Simulation summary

crystal  space group  observed  functional  result
karrooite (MgTi2O5)  -  volume = 11.37 Å³/atom (diffraction)  DFT-PBEsol  average volume per atom 11.3 Å^3/atom
Y6AlGaC2  Fm-3m  -  DFT-PBEsol  isotropic Poisson ratio (VRH) 0.186; longitudinal sound velocity v_l (polycrystalline) 5.959 km/s; transverse sound velocity v_t of the polycrystalline aggregate 3.702 km/s; θ_D from the mean sound velocity 430.8 K